{"formula": "BaLaGaO4", "sg": "Cmcm", "lab value": "BaLaGaO4 (P212121): volume 15.42 Å³/atom (diffraction)", "xc": "a learned potential, on a structure that the potential relaxed and DFT didn't", "volume by a learned potential, on a structure that it relaxed and DFT didn't [Å³ per atom]": 14.01, "formation energy by a learned potential, on a structure that it relaxed and DFT didn't [eV per atom]": -3.033, "energy above rivals by a learned potential, on a structure that it relaxed and DFT didn't [meV per atom]": 87}
{"formula": "Na2YTl", "sg": "Fm-3m", "xc": "r²SCAN", "formation energy [eV/atom]": 0.09}
{"formula": "Lu2HfRe5Al", "sg": "C2/m", "xc": "r²SCAN", "cohesive energy [eV/atom]": 6.66, "states at Fermi level [per eV per atom]": 0.629}
{"formula": "half-Heusler TiCoSn", "lab value": "saturation moment per atom 0.119 μB (C1_b half-Heusler)", "xc": "r²SCAN", "magnetic moment [μB/atom]": 0.00}